First-principles data

- YSc2Al3N6 in P3m1: r²SCAN lattice constant a 3.080 Å, lattice constant c 15.13 Å, density 4.595 g/cm³, mean distance to the nearest neighbour 2.161 Å
- LiNbO2 in P63/mmc, -2% uniaxial strain along [11-20]: r²SCAN volume 9.4 Å³/atom [measured: unstrained LiNbO2 (P63/mmc): volume = 9.66 Å³/atom (diffraction)]
- AuAs in P4/nmm, #129, on the lattice of InAs: r2SCAN+rVV10 (remark: without LO-TO splitting) highest zone-center phonon 168 cm-1
- Pt5Au in P2/m, #10: optB88-vdW density of states within about 0.4 eV of the Fermi level 1.303 states/eV per atom
- Sc3Cu2Zn3 in P-62m, #189: PBEsol (remark: without LO-TO splitting) highest zone-center phonon 235 cm-1
- Ca6Pd2SbAu3 in Immm, #71: PBEsol volume 22.9 Å³/atom
- RbZn4P2As in P4/mmm, #123: HSE06 volume 21.8 Å³/atom
- BaSeSO6 in R3, #146: SevenNet-0+D3(BJ) (machine-learned potential) elastic Debye temperature 140.4 K
- ordered Mg0.5Cd1.5Pd in P6/mmm, #191: PBEsol bulk modulus 90 GPa
- Ca2LaNi in P4mm, #99: PET-OMat-S (machine-learned potential) (remark: without LO-TO splitting) highest zone-center phonon 168 cm-1
- Co4RuWSi4 in Cmmm, #65: r²SCAN calculated band gap 0.00 eV
- Zr3SSe5 in P3m1, #156, +2% biaxial strain in the (0001) plane, other dimensions held: r2SCAN+D3(BJ) energy relative to the unstrained cell 8.883 meV/atom, mean in-plane stress, positive in tension 2.725 GPa
- ordered AlP0.25As0.75 in P3m1, #156: BEEF-vdW hole mass (harmonic mean over directions) 0.319 m_e
- 3R-CuAlO2, +2% biaxial strain in the (10-10) plane: HISS calculated smallest direct gap 4.671 eV
- BaZnO2 in P3121, #152, -3.6% uniaxial strain along [0001]: DD-r2SCANH calculated smallest direct gap 5.194 eV
- Al2NP in Pmn21, #31, +2% biaxial strain in the (001) plane: PBEsol volume 15.0 Å³/atom
- Mg2TaPt3 in P4/mmm, #123: MACE-MPA-0 (machine-learned potential) volume 16.0 Å³/atom
- Zr3SiO in Cmcm, #63: PBEsol volume 16.1 Å³/atom
- ZrTe in P-6m2: LDA lowest optical phonon at the zone centre (negative if imaginary) 211.2 cm⁻¹
- MoCo3 in I4/mmm, #139: PBEsol magnetic moment 0.41 μB/atom
- Ca3ZnN2O in P4/mmm, #123: PBEsol elastic Debye temperature 522.4 K
- AsPO2F6 in P-1, #2, at 4 GPa: PBE0-1/3 calculated band gap 9.08 eV
- SrMg4Sc in F-43m, #216, +1.6% uniaxial strain along [110]: HSE06 density of states within about 0.2 eV of the Fermi level 0.586 states/eV per atom, energy relative to the unstrained cell 0.929 meV/atom, uniaxial stress, positive in tension 0.791 GPa
- ZrNi5As in P4/mmm, #123, on the lattice of ZrPd5As: r²SCAN density of states within about 0.2 eV of the Fermi level 0.588 states/eV per atom